First-principles data

Mn2GaGe (Fm-3m); PBEsol+DMFT; largest lasting moment of a d shell in the paramagnet 2.918 μB; largest instantaneous moment of a d shell 3.223 μB
ScPdCuGe2 (I-4m2), -3.6% biaxial strain in the (001) plane, other dimensions held; SevenNet-l3i5 (machine-learned potential) (remark: without LO-TO splitting); top optical phonon 344 cm⁻¹
cubic RuTiV₂ (No. 216), at 9 GPa; GW (G0W0 from PBEsol); density of states within about 0.2 eV of the Fermi level 1.117 states/eV per atom; mean Fermi velocity 3.894 10⁵ m/s
tetragonal AlBP₂ (No. 115); PBEsol on HSE06 bands + SOC; electron mobility at 300 K (mean over directions) 279.0 cm²/(V s); electron mobility at 300 K (in the basal plane) 243.6 cm²/(V s); electron mobility at 300 K (along c) 349.8 cm²/(V s); hole mobility at 300 K (in the basal plane) 473.3 cm²/(V s)
tetragonal AgInS₄Sn (No. 82); PET-OMat-S (machine-learned potential) (remark: without LO-TO splitting); top optical phonon 322 cm⁻¹
Hf2TiAlC4 (Pmmm); vdW-DF2; volume 12 Å³ per atom
tetragonal As₄BeMgSn₂ (No. 121); r²SCAN0; computed smallest direct gap 1.759 eV
cubic BaMoO₃, -1% uniaxial strain along [001]; DFT (PBEsol); density of states within about 0.2 eV of the Fermi level 0.364 states/eV per atom; energy relative to the unstrained cell 0.791 meV/atom; uniaxial stress, positive in tension -2.405 GPa
tetragonal GeLaNi (No. 109); r²SCAN+rVV10; volume 21 Å³ per atom
orthorhombic As₂MgSn₂ (No. 36); MACE-MPA-0 (machine-learned potential); shear modulus (Hill average) 6.51 GPa; Young's modulus (Hill average) 18.38 GPa; Poisson's ratio (Hill average) 0.411; longitudinal speed of sound in a polycrystal 2.851 km/s; transverse speed of sound in a polycrystal 1.107 km/s; elastic Debye temperature 126.6 K
cubic F₆NaRb₂Rh (No. 225); HSE06@PBE; computed smallest direct gap 4.375 eV
hexagonal BaCdOPo (No. 186), +1.5% biaxial strain in the (10-10) plane; DFT (PBEsol); volume 29 Å³ per atom
Ba3In2O6 (I4/mmm), +2% biaxial strain in the (110) plane; DFT (PBEsol); energy relative to the unstrained cell 7.896 meV/atom; mean in-plane stress, positive in tension 3.602 GPa
cubic Be₅Cu (No. 216); r2SCAN meta-GGA; density of states within about 0.2 eV of the Fermi level 0.148 states/eV per atom; Drude plasma energy (mean over directions) 6.272 eV; resistivity times mean free path, ρλ (mean over directions) 11.88 10⁻¹⁶ Ω m²
D022 MoNi₃; DFT (PBEsol); resistivity at 300 K 19 μΩ cm
rhombohedral C₂MoV (No. 160); mBEEF; volume 10 Å³ per atom
Ba4P2ClBr (P2/m); PET-OMAD-S+D3(BJ) (machine-learned potential); volume 34 Å³ per atom
Cs2MnF2Cl4 (I4/mmm); rMS-RPBEl; net moment 0.3 μB per atom
hexagonal AuSb (No. 194); DFT (PBEsol); resistivity times mean free path, ρλ (in the basal plane) 9.776 10⁻¹⁶ Ω m²; resistivity times mean free path, ρλ (along c) 8.399 10⁻¹⁶ Ω m²
orthorhombic In₆PSb₅ (No. 21), at 2 GPa; HSE06 hybrid DFT; volume 32 Å³ per atom
monoclinic ordered LiBa₀.₅Ca₀.₅Sb₀.₂₅As₀.₇₅ (No. 8); MACE-MPA-0 (machine-learned potential); shear modulus (Hill average) 24.98 GPa; Young's modulus (Hill average) 61.58 GPa; highest zone-centre vibration of the computed cell 388.9 cm⁻¹; energy of mixing from Li2BaCaAs2 and Li2BaCaSb2 in the P-3m1 structure 10.99 meV/atom; Poisson's ratio (Hill average) 0.233; longitudinal speed of sound in a polycrystal 4.193 km/s
rhombohedral ordered Mg₀.₈Hg₀.₂S₀.₄Se₀.₆ (No. 160); DFT (PBEsol); computed band gap 0.8 eV
orthorhombic O₄Zn₂Zr (No. 74); SevenNet-0 (machine-learned potential); lowest optical phonon at the zone centre (negative if imaginary) 49.13 cm⁻¹
Au3Sn6BiSb2 (C2/m); HSE06 hybrid DFT; computed band gap 0.0 eV
trigonal CdMg₂Te₆Zn₃ (No. 156), +0.8% biaxial strain in the (0001) plane; PET-OMat-S (machine-learned potential); energy relative to the unstrained cell 0.926 meV/atom; mean in-plane stress, positive in tension 0.570 GPa
Sr2Mn2OSe2F2 (I4/mmm), at 12 GPa; HSE06 hybrid DFT; net moment 1.1 μB per atom
PtMn (P4/mmm), +2.25% biaxial strain in the (110) plane; HSEsol; volume 15 Å³ per atom [measured: unstrained PtMn (P4/mmm): volume = 14.66 Å³/atom (diffraction)]
tetragonal GaLaMgZn₂ (No. 119); HSE06 hybrid DFT (remark: doubtful: it includes the strain energy of another functional's geometry); energy of formation -0.4 eV per atom
tetragonal AlAuTa₂ (No. 139); EAM (force field) (remark: doubtful: it relaxed to a cell whose proportions differ from the given one's by over 8%; without LO-TO splitting); top optical phonon 256 cm⁻¹
monoclinic Cl₂I₂InNaRb₂ (No. 10); r²SCAN+SOC; volume 39 Å³ per atom
tetragonal CaGeIr₂Si (No. 107), +1% biaxial strain in the (100) plane; DFT-LDA; volume 17 Å³ per atom
wurtzite CdO (No. 186); SOGGA; lowest optical phonon at the zone centre (negative if imaginary) 54.40 cm⁻¹